Computed values

Compound	Symmetry	Case	Method	Remark	Result	expt.
CaBi2SnO6	R3	-	SCAN+rVV10	-	ΔHf -1.87 eV atom⁻¹	-
In2BBi3	Cm	-	HSE06	-	ΔHf 0.43 eV atom⁻¹	-
In₂GeS	I-42d, #122	-	LDA	-	arithmetic mean of the Voigt and Reuss shear moduli 22.42 GPa; Young's modulus E in the Hill approximation 59.13 GPa; C11 70.42 GPa; C12 46.75 GPa; C13 44.39 GPa; C33 77.25 GPa	-
Zn₈S₆SeTe	R3m, #160	-	r²SCAN	without LO-TO splitting	maximum zone-center phonon frequency (no LO-TO splitting) 334 cm^-1	-
KInO₂	P6₃/mmc, #194	+1% biaxial strain in the (11-20) plane	LDA	-	strain-induced change in total energy 1.744 meV per atom; ⟨σ∥⟩ (tension positive) 1.979 GPa	-
HfIn2Al	I-4m2	-	LDA	-	ΔHf -0.21 eV atom⁻¹	-
1T-palladium diselenide	-	-	rVV10	-	volume per atom 21.1 Å³ per atom	PdSe2 (Pbca): volume = 21.20 Å³/atom (diffraction)
VPt₂Ga	Fm-3m, #225	-	PBEsol	-	theoretical density 14.52 g/cm³; mean distance to the closest neighbouring atom 2.667 Å; length of lattice vector a 6.159 Å; mean distance d_avg of the 8 nearest atoms from the Pt site 2.667 Å	-
GaIn₄BAs₆	Cm, #8	-	PBEsol	-	volume per atom 24.4 Å³ per atom	-
RbCsGaF5	Pmmm	-	r2SCAN+D4	-	ΔHf -3.06 eV atom⁻¹	-
ZrIr₂Zn	P4/mmm, #123	-0.75% biaxial strain in the (110) plane	PET-OMat-S (machine-learned potential)	-	strain-induced change in total energy 2.205 meV per atom; ⟨σ∥⟩ (tension positive) -2.971 GPa	-
In₂Ga₃P₃TeSe₂	Pmm2, #25	-	MACE-MPA-0 (machine-learned potential)	-	volume per atom 25.9 Å³ per atom	-